{"compound": "CsVBr3", "space_group": "P6_3/mmc, hexagonal", "method": "r²SCAN+U", "highest magnetic moment on any atom [μ_B]": 2.56, "saturation magnetization [T]": 0.00, "energy gain of the FM state over the most stable alternative spin configuration [meV per magnetic atom]": -78, "experimental value": "ordered moment 1.87 μB (for V, neutron diffraction)"}
{"compound": "LaRhIn2", "space_group": "Cmcm", "method": "r2SCAN", "net magnetic moment μ [μB/atom]": 0.00}
{"compound": "Na2CdSn", "space_group": "P6_3/mmc, hexagonal", "method": "r2SCAN", "compression modulus [GPa]": 27}
{"compound": "CrPdPt", "space_group": "P4/mmm", "method": "PBE", "atomic volume [Å3/atom]": 14.7}
{"compound": "ordered PdI0.5Br0.5Cl", "space_group": "Pc, monoclinic", "method": "r²SCAN+rVV10", "calculated minimum direct energy gap [eV]": 0.59}
{"compound": "RbSmTe2", "space_group": "R-3m, rhombohedral", "method": "r²SCAN+rVV10", "ΔE_f [eV atom⁻¹]": -1.66}
{"compound": "LiYW2O8", "space_group": "C2/c", "method": "HSE06", "net magnetic moment μ [μB/atom]": 0.00}
{"compound": "LiMnMo2O8", "space_group": "P-1, triclinic", "method": "r²SCAN+U", "net magnetic moment μ [μB/atom]": 0.00}
{"compound": "BaAuP", "space_group": "P-6m2, hexagonal", "method": "r2SCAN", "atomic volume [Å3/atom]": 25.8}
{"compound": "LiBePO4 (lithium beryllium phosphate)", "space_group": "I-4, tetragonal", "method": "PBE", "ρ [g/cm3]": 2.57, "energy relative to competing phases [meV/atom]": -20, "cohesive energy [eV atom⁻¹]": 5.51}
{"compound": "WO2", "space_group": "P42/mnm", "method": "r²SCAN+U", "net magnetic moment μ [μB/atom]": 0.67}
{"compound": "CsFeF4", "space_group": "P4/mmm, tetragonal", "method": "r²SCAN+U", "net magnetic moment μ [μB/atom]": 0.00}